Computed values

A neutral Ta-on-W antisite (next to 3 Se and 3 Te) in TaW3Se5Te3 [Pm] (24-atom cell) was studied in r²SCAN, where its density of states within about 0.4 eV of the Fermi energy equals 0.345 states/eV per atom.

A neutral Sn vacancy (site 4 of 4) in Sn4GeSi7 [Cm] (36-atom cell) was studied in vdW-DF-cx, where its density of states within about 0.4 eV of the Fermi energy equals 0.131 states/eV per atom.

Hf4O [C2/c] was studied in r2SCAN+SOC, where its density of states within about 0.4 eV of the Fermi energy equals 0.536 states/eV per atom.

Sb on the Ir site (Sb_Ir) in IrAl3 [P63/mmc] (5.56% Sb) was studied in r²SCAN, where its density of states within about 0.4 eV of the Fermi energy equals 0.213 states/eV per atom.

A neutral Zn vacancy (V_Zn) (next to 1 Hf, 1 Ni and 12 Zn) in HfNiZn11 [P-1] (26-atom cell) was studied in GGA-PBEsol, where its density of states within about 0.4 eV of the Fermi energy equals 0.359 states/eV per atom.

Sn on the Pd site (Sn_Pd) in delta-Pd2Al3 (1 in 18) was studied in r2SCAN+SOC, where its density of states within about 0.4 eV of the Fermi energy equals 0.201 states/eV per atom.

Within r²SCAN, a neutral Pd vacancy (V_Pd) (next to 3 Mg, 7 Pd and 2 Sb) in MgPd4Sb [C2/m] (36-atom cell) is found to have a density of states within about 0.4 eV of the Fermi energy of 0.361 states/eV per atom.

Within LDA, SrMg6Zn4 [P-6m2] (remark: doubtful) is found to have a density of states within about 0.4 eV of the Fermi energy of 0.374 states/eV per atom.

Within OFR2, a neutral Al-on-Pd antisite defect (Al_Pd) in La2Ir3PdAl4 [P-4m2] (40-atom cell) is found to have a density of states within about 0.4 eV of the Fermi energy of 0.652 states/eV per atom.

Mg substituting for Ag (12-fold site) in LaAg8Zn4 [I4/mmm] (6.25% Mg) was studied in r2SCAN+rVV10+SOC, where its density of states within about 0.4 eV of the Fermi energy equals 0.386 states/eV per atom.

Within GAM, Zr4Co7Ge6 [Im-3m] is found to have a density of states within about 0.4 eV of the Fermi energy of 0.610 states/eV per atom.

Pt5Ni6 [P1] was studied in r²SCAN, where its density of states within about 0.4 eV of the Fermi energy equals 0.913 states/eV per atom, its spin polarization P close to the Fermi level equals -58.73 % and its maximum local spin moment equals 0.978 μB.

Within BEEF-vdW, Ta4Nb4CN3 [P3m1] is found to have a density of states within about 0.4 eV of the Fermi energy of 0.417 states/eV per atom.

Within r²SCAN, a neutral O self-interstitial (O_i) in SrIrCoO6 [P312] (27-atom cell) is found to have a density of states within about 0.4 eV of the Fermi energy of 0.440 states/eV per atom, a cell spin magnetic moment of 0.032 μB and a maximum local spin moment of 0.956 μB.

C on the P site (C_P) in NiAs-type AlP [P63/mmc] (1 in 18) was studied in r²SCAN, where its density of states within about 0.4 eV of the Fermi energy equals 0.220 states/eV per atom.

A neutral H interstitial in MgNbPt2 [P4/mmm] (32-atom cell) was studied in GGA-PBEsol, where its density of states within about 0.4 eV of the Fermi energy equals 0.413 states/eV per atom.

Within GGA-PBEsol, a neutral P vacancy (V_P) (next to 2 Nb and 4 Ta) in TaNbMoP3 [Amm2] (30-atom cell) is found to have a density of states within about 0.4 eV of the Fermi energy of 0.419 states/eV per atom.

Zn on the In site (Zn_In) in HgInCl [I4/mmm] (1 in 10) was studied in rVV10, where its density of states within about 0.4 eV of the Fermi energy equals 0.126 states/eV per atom.

Within r²SCAN, Pd7PbAs2 [Fmmm] (remark: doubtful: the cell's symmetry or starting geometry may have kept it from a lower structure) is found to have a density of states within about 0.4 eV of the Fermi energy of 0.446 states/eV per atom.

Within GGA-PBEsol, Si substituting for Al (next to 2 Al and 6 Au) in La2Au7Al3 [P2/m] (1 in 6) is found to have a density of states within about 0.4 eV of the Fermi energy of 0.441 states/eV per atom.

Within HSE, In2AlSb3 [P1] is found to have a density of states within about 0.4 eV of the Fermi energy of 0.344 states/eV per atom.

Pt2Al3 [P-3m1] was studied in HSE, where its density of states within about 0.4 eV of the Fermi energy equals 0.168 states/eV per atom.

LaVO3 [R-3c] was studied in GGA-PBEsol (remark: not the ground state), where its density of states within about 0.4 eV of the Fermi energy equals 0.496 states/eV per atom, its spin polarization P close to the Fermi level equals 81.83 % and its maximum local spin moment equals 1.375 μB. Measurements on LaVO3 (Pnma) find an ordered moment of 1.3 μB (for V, roughly, by neutron scattering).

Within GGA-PBEsol, a neutral Sc vacancy (V_Sc) in ScRhCu2 [P4/mmm] (32-atom cell) is found to have a density of states within about 0.4 eV of the Fermi energy of 0.290 states/eV per atom.